DFT results

r²SCANh run on CdCaB2O5 in Pc finished: V/N = 11.5 Å³/atom
GGA-PBEsol run on LiCsSO4 in F-43m finished: V/N = 16.9 Å³/atom; vs measured: LiCsSO4 (Pnma): volume = 16.25 Å³/atom (diffraction)
HSE run on wurtzite MgTe finished: V/N = 33.8 Å³/atom; vs measured: volume = 32.42 Å³/atom (diffraction)
r²SCAN+rVV10 run on Re2MoRbAs3 in Pm finished: V/N = 23.9 Å³/atom
r²SCAN run on KN3 in R-3m finished: V/N = 20.4 Å³/atom; vs measured: KN3 (I4/mcm): volume = 16.62 Å³/atom (diffraction)
r²SCAN run on ScPd4AuGe in P4/mmm finished: V/N = 16.3 Å³/atom
HSE run on Mn7Ni4CdF24 in P312 finished: V/N = 12.5 Å³/atom
r²SCAN+U run on Mn2CoF6 in Immm finished: V/N = 11.1 Å³/atom
HSE run on BaPtTe2 in Cmcm finished: V/N = 34.6 Å³/atom
r²SCAN run on Na3TiCl6 in P21/c finished: V/N = 22.9 Å³/atom
r²SCAN run on CuLiSi in Immm finished: V/N = 12.9 Å³/atom
r²SCAN run on Cu2Sr2O5 in P4/mmm finished: V/N = 12.4 Å³/atom
GGA-PBE run on CrAsS4 in P2/c finished: V/N = 23.1 Å³/atom
r²SCAN run on HfMg2O4 in Imma finished: V/N = 11.7 Å³/atom
GGA-PBE run on TiMgCs2S4 in Fddd finished: V/N = 34.3 Å³/atom
r²SCAN+D4 run on orpiment (As2S3) in P21/c finished: V/N = 24.0 Å³/atom; vs measured: volume = 23.38 Å³/atom (diffraction)
r²SCAN run on YMgB in P-3m1 finished: V/N = 19.4 Å³/atom
r²SCAN run on BeRuMn2 in F-43m finished: V/N = 12.2 Å³/atom
r²SCAN run on WMgLuLiO6 in R3 finished: V/N = 11.3 Å³/atom
r²SCAN run on AlNaF4 in Cmcm finished: V/N = 11.8 Å³/atom; vs measured: volume = 11.86 Å³/atom (293 K, diffraction)
r²SCAN run on AuNaCO3 in P4/mcc finished: V/N = 20.2 Å³/atom
r²SCAN run on RuScMg2O6 in P-1 finished: V/N = 10.8 Å³/atom
HSE run on InLu2Rb3O6 in C2/m finished: V/N = 16.1 Å³/atom
r²SCAN run on Cr4MnCdS8 in F-43m finished: V/N = 18.9 Å³/atom
GGA-PBE run on TaRbN2 in R-3m finished: V/N = 14.8 Å³/atom
r²SCAN run on TlKI2 in C2/m finished: V/N = 49.1 Å³/atom
r²SCAN run on LiCaMg in Cmcm finished: V/N = 27.9 Å³/atom
r²SCAN+U run on ZrMnCl6 in R3 finished: V/N = 27.6 Å³/atom
r²SCAN run on AlK5O4 in P-4m2, ISPIN = 1 finished: V/N = 19.2 Å³/atom
r²SCAN+U+rVV10 run on LiV2O3(OH) in P21/m finished: V/N = 8.9 Å³/atom
r²SCAN+U run on brownmillerite-type GaMnCa2O5 in Ima2 finished: V/N = 12.3 Å³/atom
r²SCAN run on HoRbCl4 in P2/c finished: V/N = 34.5 Å³/atom